monoclinic ZrTiGeSi$_{3}$ in C2, +2% (001) biaxial strain by LDA → density of states N(E) averaged over approximately E$_{F}$ ± 0.2 eV 0.350 states/eV per atom, energy relative to the unstrained structure 10.85 meV/atom, half-trace of the in-plane stress tensor (compression negative) 5.827 GPa
rhombohedral ScInGaAlO$_{6}$ in R3, -1.5% (0001) biaxial strain by PET-OMAD-S (machine-learned potential) → energy relative to the unstrained structure 6.245 meV/atom, half-trace of the in-plane stress tensor (compression negative) -6.491 GPa
rhombohedral InGaO$_{3}$ in R3c, uniaxially strained by +4.5% along [0001] by GGA-PBEsol → m$_{e}$* 0.17 m₀
monoclinic Ge$_{3}$Si$_{5}$C$_{4}$ in Pm, +1.2% (100) biaxial strain by r²SCAN → density of states N(E) averaged over approximately E$_{F}$ ± 0.4 eV 0.154 states/eV per atom, half-trace of the in-plane stress tensor (compression negative) 2.422 GPa
NbW7 in P2/m by r²SCAN → density of states N(E) averaged over approximately E$_{F}$ ± 0.2 eV 0.379 states/eV per atom
monoclinic WO$_{3}$ in P2$_{1}$/c, uniaxially strained by -1.6% along [100] by GGA-PBE → energy relative to the unstrained structure 0.461 meV/atom, uniaxial stress (+ tensile, − compressive) -0.974 GPa
tetragonal SrCaCu$_{2}$O$_{4}$ in P4/mmm by GGA-PBEsol → lattice constant a 3.854 Å, cell parameter along the c axis 6.566 Å, mass density 5.427 g/cm³, average nearest-neighbor distance ⟨d$_{NN}$⟩ 2.079 Å, d$_{min}$(Ca–first shell) 2.475 Å, longest Ca–X distance (X = first-shell neighbor) 2.475 Å
tetragonal Cs$_{2}$Tl$_{2}$BrCl$_{5}$ in I4mm, uniaxially strained by -1.2% along [100] by GGA-PBEsol (remark: doubtful) → m$_{e}$* 0.25 m₀
cubic perovskite RbZnF$_{3}$ by GGA-PBEsol (remark: without LO-TO splitting) → highest-frequency Γ mode without LO–TO splitting 375 cm⁻¹
Ge2SiC in P-4m2, -2% biaxial strain in the (001) plane by r²SCAN → density of states N(E) averaged over approximately E$_{F}$ ± 0.2 eV 0.058 states/eV per atom
Ba2FeNbO6 in Pmm2 by GGA-PBEsol → calculated E$_{g}$ 0.0 eV
cubic Rb$_{2}$Se by PET-MAD-S 1.6 (machine-learned potential) → volume 43 Å3/atom; vs measured: volume 42.97 Å³/atom (diffraction)
orthorhombic InGaAlSb$_{3}$ in Imm2, +2% (100) biaxial strain by GGA-PBEsol → energy relative to the unstrained structure 7.261 meV/atom, half-trace of the in-plane stress tensor (compression negative) 1.820 GPa
orthorhombic Pb$_{2}$TiSnO$_{6}$ in Amm2 by r²SCAN → m$_{e}$* 0.37 m₀
tetragonal Mn$_{5}$CdSe in P4/mmm by WC → magnetic moment per atom 0.0 μB per atom
trigonal Cd$_{3}$BeS$_{3}$Se in P3m1 by HSE06 → calculated E$_{g}$ 2.0 eV
tetragonal HfZr$_{3}$O$_{8}$ in P$\bar{4}$m2 by HSE06@PBE → calculated E$_{g}$ 6.2 eV
monoclinic TaNbP$_{2}$ in C2, -0.5% (010) biaxial strain by LDA → energy relative to the unstrained structure 0.993 meV/atom, half-trace of the in-plane stress tensor (compression negative) -2.111 GPa
trigonal TiPI in P3m1 by PBE+D3(BJ) → formation energy from the elements -0.7 eV/atom
trigonal Cd$_{2}$SeTe in P3m1, -1.5% (0001) biaxial strain by PBE0@PBE → calculated E$_{g}$^dir 1.511 eV
B2 MnNi in Pm-3m by AM05 (remark: without LO-TO splitting) → highest-frequency Γ mode without LO–TO splitting 260 cm⁻¹
B1 AgF by LDA → lattice constant a 4.788 Å, mass density 7.677 g/cm³, average nearest-neighbor distance ⟨d$_{NN}$⟩ 2.394 Å, d$_{min}$(F–first shell) 2.394 Å, longest F–X distance (X = first-shell neighbor) 2.394 Å; vs measured: a = 4.92 Å (rocksalt, 298 K), density 7.076 g/cm³ (293 K)
orthorhombic AlTaO$_{4}$ in Pnc2 by GGA-PBE (remark: doubtful: it includes the strain energy of another functional's geometry) → formation energy from the elements -3.0 eV/atom
tetragonal Mn$_{3}$SnO in P$\bar{4}$m2 by LAK (remark: doubtful: it includes the strain energy of another functional's geometry) → formation energy from the elements -0.6 eV/atom
SnZn3O4 in P3m1, at 8 GPa by LDA → volume 12 Å3/atom
delta-WC by r²SCAN → density of states N(E) averaged over approximately E$_{F}$ ± 0.2 eV 0.134 states/eV per atom, ħω_p (directional average) 3.243 eV, Drude ħω_p (ab-plane component) 3.266 eV, intraband plasma frequency ω$_{p}$ (E ∥ c) 3.196 eV, product of resistivity and electron mean free path, averaged over directions 26.77 10⁻¹⁶ Ω m², basal-plane ρλ 25.45 10⁻¹⁶ Ω m²
orthorhombic ScTaPt$_{2}$ in Amm2 by AM05 → density of states N(E) averaged over approximately E$_{F}$ ± 0.2 eV 0.647 states/eV per atom, Fermi velocity averaged over the Fermi surface 3.247 10⁵ m/s
monoclinic CuIn$_{4}$ in C2/m, under 3 GPa pressure by GGA-PBEsol → volume 21 Å3/atom
orthorhombic FeSbO$_{4}$ in F222 by GGA-PBEsol → largest single-site spin moment (m$_{max}$) 3.745 μ_B
monoclinic ScAlN$_{2}$ in C2/m by GGA-PBE → hole effective mass (harmonic mean over directions) 0.476 m₀
trigonal In$_{3}$Ga$_{2}$AlN$_{6}$ in P3m1 by r²SCAN → softest optical mode frequency at q = 0 (negative if unstable) 52.79 cm⁻¹
monoclinic In$_{3}$AlN$_{4}$ in Pm, -0.75% (100) biaxial strain by r2SCAN+D4 → m$_{e}$* 0.11 m₀